Nb2Co [I4/mcm, #140], biaxially strained by +3% in the (110) plane | HSE06 | DOS within ~0.2 eV of EF 0.541 states/eV per atom | strain energy 12.63 meV/atom | direction-averaged in-plane stress σip (positive for tension) 4.305 GPa
InFeF6 [P-1, #2], -1.5% strain along the [11-20] axis, no transverse cell relaxation | r2SCAN+rVV10 | magnetization M 0.00 μB per atom
PtCd5 [Cmmm, #65] | HSE06 | formation energy from the elements -0.18 eV atom⁻¹
TiW3 [C2/m, #12] | PBEsol | unit-cell parameter a 5.426 Å | b-axis length 8.950 Å | unit cell dimension c 3.142 Å | theoretical density 16.00 g/cm3 | nearest-neighbor distance averaged over all atoms 2.701 Å | mean bond length at the W site for 8-fold coordination 2.718 Å
AsSBr [P-1, #2] | rVV10 | d_max from As to its first coordination shell 3.087 Å
ZnSnF6 [R-3, #148] | r2SCAN+rVV10 (remark: doubtful: it relaxed to a cell whose proportions differ from the given one's by over 8%) | average volume per atom 12.7 A^3/atom [expt.: volume 13.55 Å³/atom (diffraction)]
Zn3Al [Cmmm, #65] | HSE06 (remark: doubtful: it relaxed to a cell whose proportions differ from the given one's by over 8%) | formation energy from the elements 0.03 eV atom⁻¹
PdPtNi2GeSi [P4mm, #99] | PBEsol | average volume per atom 12.9 A^3/atom